wurtzite ZnS in P63mc; HSE06+D3; a 3.785 Å; cell parameter along the c axis 6.206 Å [expt.: a = 3.82, c = 6.26 Å (wurtzite, 300 K)]
anatase TiO2 in I41/amd; r2SCAN0; a 3.750 Å; cell parameter along the c axis 9.529 Å [expt.: a = 3.785, c = 9.513 Å (anatase, powder, diffraction database)]
zinc selenite in Pbca, No. 61; GGA-PBE; a 6.372 Å; unit-cell parameter b 12.020 Å; cell parameter along the c axis 7.550 Å [expt.: a = 6.225, b = 11.976, c = 7.188 Å (diffraction, on the paper's own axes)]
CeAl2 in Fd-3m; vdW-DF2; a 8.124 Å [expt.: a = 8.055 Å (cubic Laves, 298 K, X-ray diffraction)]
Na3MoO4Cl in P4/nmm, No. 129; r2SCAN+rVV10; a 7.408 Å; cell parameter along the c axis 5.270 Å [expt.: a = 7.494, c = 5.341 Å (296 K, diffraction)]
hexagonal perovskite Ba5Ta4O15; r2SCAN+D4; a 5.789 Å; cell parameter along the c axis 11.819 Å [expt.: a = 5.79, c = 11.75 Å (Ba5Ta4O15 type)]
CuAl2O4 in Fd-3m; PBE0; a 8.080 Å [expt.: a = 8.086 Å (cubic spinel, 298 K)]
cadmium arsenide in I41/acd, No. 142; vdW-DF-cx; a 12.628 Å; cell parameter along the c axis 25.486 Å [expt.: a = 12.67, c = 25.48 Å (α, body-centered tetragonal, single crystal, X-ray Weissenberg photographs)]